* InAlNSb (space group P3m1), -2% uniaxial strain along [0001]: LDA V/N 20.6 Å^3/atom
* ordered Zr0.75Hf0.25O2 (space group Pmm2): HSE06@PBE calculated min. direct gap 6.268 eV
* InGaSe2 (space group R3m): PET-OMAD-S+D3(BJ) (machine-learned potential) (remark: without LO-TO splitting) top zone-centre optical mode 268 cm^-1
* gamma-MoC (space group P-6m2): GGA-PBE lowest optical phonon frequency at Γ (imaginary shown as negative) 521.5 cm^-1
* Ti3IrSi4 (space group Pm): PET-OMat-S (machine-learned potential) modulus of rigidity (Hill average) 68.80 GPa, VRH Young's modulus 180.1 GPa, Poisson's ratio νH in the Hill approximation 0.309, polycrystalline longitudinal sound velocity 6.232 km/s, transverse sound velocity vt of the polycrystalline aggregate 3.278 km/s, ΘD (elastic) 447.3 K
* PtPdSi (space group Amm2): GGA-PBEsol first-shell Pd bond distance (max.) 2.850 Å
* Cu2CoNi (space group P2/m): GGA-PBEsol magnetic moment per atom 0.51 μB per atom
* NaLi3H4 (space group Pmmm), +0.75% biaxial strain in the (100) plane: GGA-PBE V/N 9.8 Å^3/atom
* IrCu6Al (space group R-3m), biaxially strained by -1% in the (0001) plane: MACE-MPA-0 (machine-learned potential) strain-induced change in total energy 2.445 meV per atom, mean in-plane normal stress in the tension-positive convention -3.120 GPa
* In2BiF (space group P4/nmm), -2.4% biaxial strain in the (001) plane: PBE+D3 N(E) within ~0.2 eV of EF 0.256 states/eV per atom
* PbSnCSe (space group P3m1): rev-vdW-DF2 ΔEf 0.53 eV atom⁻¹
* La2TaNbO8 (space group C2): PET-OMat-S+D3(BJ) (machine-learned potential) V/N 13.8 Å^3/atom
* ordered Cd0.8Hg0.2S (space group Imm2), biaxially strained by +2% in the (001) plane: GGA-PBEsol calculated min. direct gap 0.559 eV
* Si2CGe (space group I-42d), +2% biaxial strain in the (001) plane: LDA (remark: without LO-TO splitting) top zone-centre optical mode 697 cm^-1
* In3Al2BN6 (space group Cm): GGA-PBEsol ρ 5.703 g cm⁻³, mean nearest-neighbour distance 1.847 Å, a 11.84 Å, b-axis length 3.208 Å, unit-cell edge length c 7.858 Å, β (conventional cell) 105.8 °
* PbCaTi2O6 (space group P4/mmm): PET-OMAD-S (machine-learned potential) V/N 11.7 Å^3/atom
* InGaSeTe (space group P-6m2), ε_[11-20] = +3.6%, uniaxial: HSEsol (remark: doubtful: the step to a band edge, which was taken from another method's bands, may not hold here) calculated band gap Eg 0.00 eV
* LaIr3Ge2 (space group P6/mmm), ε_[1-100] = +1.5%, uniaxial: MACE-MPA-0 (machine-learned potential) lowest optical phonon frequency at Γ (imaginary shown as negative) 45.34 cm^-1
* ordered Sn0.5Ge0.5 (space group Fmmm), strained +0.75% in shear between [010] and [100]: GGA-PBE N(E) within ~0.2 eV of EF 0.402 states/eV per atom, strain-induced change in total energy 0.147 meV per atom, τ 0.229 GPa
* delafossite CuRhO2, biaxially strained by -1.5% in the (0001) plane: GGA-PBEsol lattice strain Δd/d0 of the (0001) planes 1.227 %
* ZrGeSi4N8 (space group Pm), biaxially strained by -3.6% in the (001) plane: GGA-PBE a 7.637 Å, b-axis length 2.921 Å, unit-cell edge length c 8.022 Å, ρ 4.018 g cm⁻³, mean nearest-neighbour distance 1.754 Å, smallest first-neighbour distance of nitrogen 1.701 Å
* Pb2OF5 (space group C2/m): GGA-PBE CBM effective mass 0.49 m_0
* Na2FCl (space group R-3m): GGA-PBEsol lowest optical phonon frequency at Γ (imaginary shown as negative) 129.4 cm^-1, direction-averaged optical dielectric constant 2.319
* SrAlGa (space group P-6m2): PET-OMat-S (machine-learned potential) ΔEf -0.38 eV atom⁻¹
* ThIrZn (space group P-62m): LAK N(E) within ~0.2 eV of EF 0.635 states/eV per atom
* Sb3B5N8 (space group Pmm2): rev-vdW-DF2 ΔEf 0.02 eV atom⁻¹
* TiWN (space group P3m1): r²SCAN N(E) within ~0.2 eV of EF 0.390 states/eV per atom, mean Fermi speed 5.513 10⁵ m/s
* Pb2TiTaO6 (space group P4/mmm), ε_[100] = -1%, uniaxial: TPSS (remark: doubtful) largest local magnetic moment (spin contribution) 0.438 Bohr magnetons
* ordered InP0.125As0.875 (space group R3), ε_[1-100] = +0.75%, uniaxial: GGA-PBE calculated band gap Eg 0.00 eV
* tetracobalt nitride (space group Pm-3m), at the lattice parameters of Mn4N: GGA-PBE N(E) within ~0.2 eV of EF 1.298 states/eV per atom, spin polarisation near the Fermi level -81.76 %, largest local magnetic moment (spin contribution) 1.884 Bohr magnetons [lab value: Co4N (Pm-3m): ordered moment 1.75 μB (film, for Co, 17 K, polarised neutron reflectivity at 0.5 T)]
* ordered Sn0.5Si0.5C2 (space group P3m1): GGA-PBE ΔEf 0.91 eV atom⁻¹
* CuFeF4 (space group Cmmm): rSCAN (remark: doubtful) N(E) within ~0.2 eV of EF 0.743 states/eV per atom, spin polarisation near the Fermi level -100 %